the ytterbium iridium boride YbIr<sub>4</sub>B (space group P6/mmm) was studied in r²SCAN, where its highest magnetic moment on any atom equals 0.52 Bohr magnetons, its saturation magnetic polarisation J<sub>s</sub> equals 0.00 T, its Fermi-level spin polarization magnitude equals 0.0 % and its ferromagnetic stabilization energy relative to the lowest competing magnetic order equals -29 meV per magnetic atom.

Within r²SCAN+rVV10, Sr3S2I2 (space group R-3m) is found to have a total magnetic moment per atom of 0.00 μ_B/atom.

Within r²SCAN linear response, Monte Carlo, the iron vanadium selenide FeV<sub>2</sub>Se<sub>4</sub> (space group I4<sub>1</sub>md) (transition: Curie) is found to have a Curie temperature from linear response of 292 K.

Within GGA-PBE, the La-Bi compound LaBi (space group Fm-3m) is found to have a ρ of 7.82 g/cm³, a decomposition energy ΔE<sub>d</sub> (compound minus competing phases) of -199 meV per atom, an atomization energy per atom of 4.45 eV/atom and a total density of states (TDOS) at E<sub>F</sub> of 0.126 per eV per atom.

KMgAlF6 (space group F-43m) was studied in r²SCAN, where its ρ equals 3.05 g/cm³, its decomposition energy ΔE<sub>d</sub> (compound minus competing phases) equals 16 meV per atom and its atomization energy per atom equals 4.97 eV/atom.

the sodium lead oxide Na<sub>4</sub>Pb<sub>3</sub>O<sub>8</sub> (space group R-3m) was studied in r²SCAN, where its volume per atom equals 13.7 Å^3/atom.

Within r²SCAN+rVV10, OsI3 (space group Pmmn) is found to have a total magnetic moment per atom of 0.00 μ_B/atom.

Within r²SCAN+rVV10, SiH2S (space group C2/m) is found to have a ΔE<sub>f</sub> of -0.28 eV/atom.

Within r²SCAN+U, Cs2NiFeO4 (space group I-4) is found to have a highest magnetic moment on any atom of 3.61 Bohr magnetons, a saturation magnetic polarisation J<sub>s</sub> of 0.16 T and a ferromagnetic stabilization energy relative to the lowest competing magnetic order of -423 meV per magnetic atom.

epsilon-Cu<sub>3</sub>Sb (space group Pmmn) was studied in r²SCAN, where its ρ equals 8.90 g/cm³, its decomposition energy ΔE<sub>d</sub> (compound minus competing phases) equals 101 meV per atom, its atomization energy per atom equals 3.46 eV/atom and its total density of states (TDOS) at E<sub>F</sub> equals 0.25 per eV per atom.

the calcium platinum oxide CaPtO<sub>2</sub> (space group C2/m) was studied in HSE, where its theoretical lowest direct bandgap equals 3.83 eV, its ρ equals 8.33 g/cm³ and its decomposition energy ΔE<sub>d</sub> (compound minus competing phases) equals 72 meV per atom.

Within r²SCAN, Ti5Mn3N (space group P4/mmm) (remark: the magnetic order is undecided) is found to have a highest magnetic moment on any atom of 2.80 Bohr magnetons, a saturation magnetic polarisation J<sub>s</sub> of 0.00 T, a Fermi-level spin polarization magnitude of 0.0 % and a ferromagnetic stabilization energy relative to the lowest competing magnetic order of -1.5 meV per magnetic atom.

CClW (space group Pmmn) was studied in r²SCAN+rVV10, where its ΔE<sub>f</sub> equals -0.20 eV/atom.

LaCoO3 (space group R-3c) was studied in r²SCAN+U, where its ΔE<sub>f</sub> equals -2.55 eV/atom. As measured, it has a formation enthalpy of -1232 kJ/mol, or -2.554 eV/atom (powder, 298.15 K, acid solution calorimetry).

Within r²SCAN+rVV10, Tl2AuNbO4 (space group P4/mmm) is found to have a volume per atom of 16.1 Å^3/atom.

the lithium titanium sulfide Li<sub>2</sub>TiS<sub>3</sub> (space group C2/m) was studied in r²SCAN, where its total magnetic moment per atom equals 0.00 μ_B/atom.